Computed values

Measurements on Zn3P2 (P42/nmc) find a volume of 18.59 Å³/atom (diffraction). According to GGA-PBE, trizinc diphosphide (Pn-3m) has a volume per atom of 18.6 A^3/atom.